compound  space group  method  volume [Å³/atom]  experiment
monoclinic Co₃Te₂Se₂  #12  r2SCAN meta-GGA  18.7  -
monoclinic UAc₂K₂S₆  #12  r²SCAN+rVV10  31.8  -
tetragonal ZnPt₂CaSi  #129  r2SCAN meta-GGA  17.8  -
trigonal MnS₂O₆F₂  #147  r²SCAN+U+rVV10  13.7  -
orthorhombic Ga₃Pd₄Ca₂  #64  r2SCAN meta-GGA  17.9  -
monoclinic Cu₂KRb₃P₂  #6  r²SCAN+rVV10  27.7  -
monoclinic PuRb₃F₆  #14  r²SCAN+U  21.9  -
Zr2MoPd  P4/mmm  r2SCAN meta-GGA  18.4  -
tetragonal RhFeCaP₂  #119  r2SCAN meta-GGA  15.5  -
Sr2CuAtO6  I4/m  r²SCAN+U  13.5  -
tetragonal AuCu₃Sr₂Ge₄  #115  r2SCAN meta-GGA  19.1  -
orthorhombic PaCs₅F₉  #36  r2SCAN meta-GGA  23.0  -
rhombohedral CdBa₂TeO₆  #148  r2SCAN meta-GGA  14.7  -
Ca3Au8Ge3  C2/m  r2SCAN meta-GGA  20.3  -
hexagonal LaF₃  #194  r2SCAN meta-GGA  13.8  volume = 13.70 Å³/atom (diffraction)
monoclinic Pt₂SrGeSb  #11  r2SCAN meta-GGA  21.5  -
monoclinic C₈HN₄O₂Rb  #14  r²SCAN+rVV10  13.1  -
tetragonal NbKRb₂OF₅  #107  r2SCAN meta-GGA  18.7  -
monoclinic Ga₂Zn₂Au₂Mg  #12  r2SCAN meta-GGA  17.2  -
orthorhombic AgRb₂Br₃Cl  #38  r²SCAN+rVV10  35.3  -
trigonal NbHfN  #156  r2SCAN meta-GGA  14.5  -
tetragonal RuMg₂Sc₃  #123  r2SCAN meta-GGA  21.2  -
orthorhombic Cu₅Mg₇Y  #44  r2SCAN meta-GGA  17.5  -
tetragonal PtPd₁₂Mn₃  #123  r2SCAN meta-GGA  14.9  -